DFT results

Q: What does PBE+U give for trogtalite (CoSe2)?
A: The lattice constant a is 5.989 Å.
Measurements on CoSe2 (Pa-3) find a = 5.859 Å.

Q: What does BLYP give for RbBO2 in R-3c?
A: The lattice constant a is 13.384 Å and the lattice constant c is 8.252 Å.
In the lab, it shows a = 13.21, c = 7.78 Å.

Task: estimate the BEEF-vdW result for ThOTe in P4/nmm (remark: it relaxed far from the starting structure).
Answer: lattice constant a 4.056 Å and lattice constant c 8.974 Å
When it is measured, a = 4.12, c = 7.56 Å (PbFCl type, X-ray diffraction).

Q: What does r2SCAN-L give for zinc blende AlSb?
A: The lattice constant a is 6.177 Å.
As measured, AlSb (F-43m) has a = 6.136 Å (sphalerite, 298 K).

Task: estimate the revPBE+D3 result for hcp Re.
Answer: lattice constant a 2.749 Å and lattice constant c 4.443 Å
Experimentally, it has a = 2.76, c = 4.458 Å (powder X-ray diffraction).

Task: estimate the HSEsol result for FeI2 in P-3m1.
Answer: lattice constant a 4.020 Å and lattice constant c 6.947 Å
Experiment gives it a = 4.05, c = 6.752 Å (trigonal layered CdI2-type, 300 K, powder X-ray diffraction).

Task: estimate the HSE result for rhombohedral perovskite CsGeI3.
Answer: lattice constant a 8.460 Å and lattice constant c 10.889 Å
Measurements on it find a = 8.358, c = 10.61 Å (293 K, diffraction).

Q: What does rev-vdW-DF2 give for TlAgTe2 in I-4m2?
A: The lattice constant a is 3.515 Å and the lattice constant c is 18.967 Å.
As measured, TlAgTe2 (I-4m2) has a = 3.92, c = 15.22 Å (298 K).